First-principles data

Within GGA-PBEsol, Ir2ThSi2 [P4/nmm, no. 129] ((001) plane strained biaxially by +1.5%) is found to have a volume of 17 Å³ per atom.
When BiScO3 (C2) is measured, the volume is 13.73 Å³/atom (diffraction). Within GGA-PBE, bismuth scandium oxide [P3m1, no. 156] is found to have a volume of 14 Å³ per atom.
Within GGA-PBEsol, MoWO6 [P4/nmm, no. 129] is found to have a volume of 14 Å³ per atom.
InNi2Sb [Fm-3m, no. 225] (6 GPa) was studied in GGA-PBE, where its volume equals 16 Å³ per atom.
Within GFN1-xTB (tight binding), Co4GeSi3 [R3, no. 146] is found to have a volume of 12 Å³ per atom.
Experimentally, ZnSe (P63mc) has a volume of 22.39 Å³/atom (diffraction). wurtzite zinc monoselenide was studied in r²SCAN, where its volume equals 23 Å³ per atom.
Within GGA-PBEsol, LiPt4PBi2 [P4/mmm, no. 123] is found to have a volume of 24 Å³ per atom.
WMn3P2As2 [Pm, no. 6] ((001) plane strained biaxially by +3.6%) was studied in PET-OMat-S (machine-learned potential), where its volume equals 15 Å³ per atom.
AlInPSb [Pmm2, no. 25] ((001) plane strained biaxially by +2%) was studied in PET-OMat-S (machine-learned potential), where its volume equals 29 Å³ per atom.
Al3TiO6 [R3, no. 146] ((0001) plane strained biaxially by +2.25%) was studied in rev-vdW-DF2, where its volume equals 9 Å³ per atom.
Within r²SCAN, ZrWGe2Si2 [Amm2, no. 38] is found to have a volume of 16 Å³ per atom.
Within EAM (force field), AuNi [C2/m, no. 12] ((100) plane strained biaxially by -1%) is found to have a volume of 14 Å³ per atom.